{"compound": "CaZr2Pt2", "space_group": "I4/mmm, No. 139", "method": "PET-OMat-S (machine-learned potential)", "volume per atom [Å³ per atom]": 23}
{"compound": "AlRh", "space_group": "I41/amd", "method": "LDA", "volume per atom [Å³ per atom]": 13}
{"compound": "HfWVN3", "space_group": "Imm2, No. 44", "method": "HSE06", "volume per atom [Å³ per atom]": 10}
{"compound": "TiRu3", "space_group": "P6_3/mmc, No. 194", "method": "PBEsol", "volume per atom [Å³ per atom]": 14}
{"compound": "kesterite-type Cu2CdSnS4", "method": "CHGNet 0.3.0 (machine-learned potential)", "volume per atom [Å³ per atom]": 22}
{"compound": "K2TeBr4I2", "space_group": "I4/m, No. 87", "method": "SCAN", "volume per atom [Å³ per atom]": 37}
{"compound": "Ti4NbCo3", "space_group": "P4/mmm", "method": "PBEsol", "volume per atom [Å³ per atom]": 14}
{"compound": "CuAu-I-type MnPd", "system": "under uniaxial strain of -2.25% in the [110] direction", "method": "TM", "volume per atom [Å³ per atom]": 14, "lab value": "unstrained MnPd (P4/mmm): volume 14.84 Å³/atom (diffraction)"}
{"compound": "AgIn3As2Se2", "space_group": "P-4m2", "method": "MS0", "volume per atom [Å³ per atom]": 28}
{"compound": "Mo2CoB2", "space_group": "Immm, No. 71", "system": "(001) in-plane biaxial strain of -0.5%", "method": "r2SCAN", "volume per atom [Å³ per atom]": 10}
{"compound": "Mg2PbS3", "space_group": "P-3m1, No. 164", "method": "PBEsol", "volume per atom [Å³ per atom]": 20}
{"compound": "AuSn2Sb", "space_group": "R-3m, No. 166", "system": "(0001) in-plane biaxial strain of +2%", "method": "SCAN+rVV10", "volume per atom [Å³ per atom]": 25}
{"compound": "CdHgBe2Te4", "space_group": "P3m1", "method": "PBEsol", "volume per atom [Å³ per atom]": 28}
{"compound": "MgRh3B", "space_group": "Amm2, No. 38", "method": "MACE-MPA-0 (machine-learned potential)", "volume per atom [Å³ per atom]": 14}
{"compound": "Hf2S", "space_group": "P6_3/mmc, No. 194", "system": "(0001) in-plane biaxial strain of +1.5%", "method": "PBEsol", "volume per atom [Å³ per atom]": 19}
{"compound": "Li4TiSnO6", "space_group": "C2/m, No. 12", "method": "r2SCAN+D3(BJ)-ATM", "volume per atom [Å³ per atom]": 10}
{"compound": "Zr4TeSe3", "space_group": "I4mm, No. 107", "method": "PBEsol", "volume per atom [Å³ per atom]": 21}
{"compound": "LaGaF6", "space_group": "Fm-3m, No. 225", "method": "BLYP", "volume per atom [Å³ per atom]": 20}
{"compound": "Rb2GeClBr3", "space_group": "Immm, No. 71", "method": "BEEF-vdW", "volume per atom [Å³ per atom]": 38}
{"compound": "ZrGeO4", "space_group": "Cmmm", "system": "-0.75% biaxial strain in the (010) plane", "method": "LDA", "volume per atom [Å³ per atom]": 11, "lab value": "unstrained ZrGeO4 (I41/a): volume 10.41 Å³/atom (diffraction)"}
{"compound": "SnSi2", "space_group": "Imma, No. 74", "system": "at 2 GPa", "method": "PET-OMAD-S (machine-learned potential)", "volume per atom [Å³ per atom]": 23}
{"compound": "Cd2MnS3", "space_group": "P63mc", "system": "+3% biaxial strain in the (11-20) plane", "method": "HSE06", "remark": "not the ground state", "volume per atom [Å³ per atom]": 25}
{"compound": "Al3TiRh4", "space_group": "P4/mmm, No. 123", "method": "PET-OMat-S (machine-learned potential)", "volume per atom [Å³ per atom]": 14}
{"compound": "BaPdInZn2", "space_group": "I4mm, No. 107", "method": "r2SCAN", "volume per atom [Å³ per atom]": 24}
{"compound": "CuHg2GaTe4", "space_group": "I-42m, No. 121", "method": "r2SCAN", "volume per atom [Å³ per atom]": 31}
{"compound": "PN2F5", "space_group": "P1, No. 1", "method": "r2SCAN+D3(BJ)", "remark": "doubtful", "volume per atom [Å³ per atom]": 16}
{"compound": "Ca2Au2PBi", "space_group": "P3m1, No. 156", "system": "at 4 GPa", "method": "HSE06", "volume per atom [Å³ per atom]": 22}
{"compound": "LiAgTa2O6", "space_group": "R3, No. 146", "method": "r2SCAN", "volume per atom [Å³ per atom]": 12}
{"compound": "InGa3Sb4Se4", "space_group": "Cm", "method": "r2SCAN+D3(BJ)", "volume per atom [Å³ per atom]": 30}
{"compound": "zinc-blende GaN", "space_group": "F-43m", "system": "-1.5% uniaxial strain along [111]", "method": "Tersoff (force field)", "volume per atom [Å³ per atom]": 11, "lab value": "unstrained GaN (P63mc): volume 11.52 Å³/atom (diffraction)"}
{"compound": "CuLi", "space_group": "Pm-3m", "method": "SevenNet-0 (machine-learned potential)", "volume per atom [Å³ per atom]": 13}
{"compound": "SrSb2Sc2O7", "space_group": "R32", "method": "r2SCAN+D3(BJ)", "volume per atom [Å³ per atom]": 18}